First-principles data

1. rhombohedral LaAlO3 (R-3c), +3% uniaxial strain along [0001]: GGA-PBEsol static relative permittivity 32.9 [experiment: unstrained LaAlO3 (R-3c): static permittivity = 24 (single crystal, 300 K, at 10 GHz)]
2. ZrTa3Nb4N8 (P3m1), at 12 GPa: MS2 mean density of states in a window of roughly ±0.4 eV centred on EF 0.214 states/eV per atom
3. CSi7 (Amm2), +2.4% biaxial strain in the (100) plane: GFN1-xTB (tight binding) volume 19.7 A^3/atom
4. SiGe (No. 187), uniaxial strain ε = -2% along [11-20]: GGA-PBEsol average transverse strain 0.374 %
5. VNBr (No. 164): GGA-PBE mean density of states in a window of roughly ±0.4 eV centred on EF 0.675 states/eV per atom, spin polarization around the Fermi energy 31.46 %, highest spin magnetic moment among all atomic sites 0.860 μ_B
6. BiGaS2Te (No. 44): LDA hole effective mass (harmonic mean over directions) 1.343 m₀
7. Ba2PrCu3O7 (No. 47): CHGNet 0.3.0 (machine-learned potential) volume 14.1 A^3/atom [experiment: volume = 13.70 Å³/atom (diffraction)]
8. IrCoNi6Si8 (No. 6): GGA-PBEsol Co-site bond length averaged over the 10 nearest neighbours 2.453 Å
9. AuCu3In2 (No. 187): MACE-MPA-0 (machine-learned potential) frequency of the lowest Γ-point optical mode (negative values denote imaginary frequencies) -43.63 cm^-1
10. Al2TeSe (No. 187), +4.5% [11-20]/[0001] shear strain: HSE (remark: doubtful: it includes the strain energy of another functional's geometry) ΔE vs. the undeformed cell 1.412 meV per atom
11. rutile-type nickel fluoride: GGA-PBE hole effective mass (harmonic mean over directions) 5.744 m₀, highest spin magnetic moment among all atomic sites 1.640 μ_B [experiment: ordered moment = 2 μB (tetragonal, for Ni, 23 K)]
12. GeSi2O6 (No. 5): PET-OMAD-S (machine-learned potential) volume 13.1 A^3/atom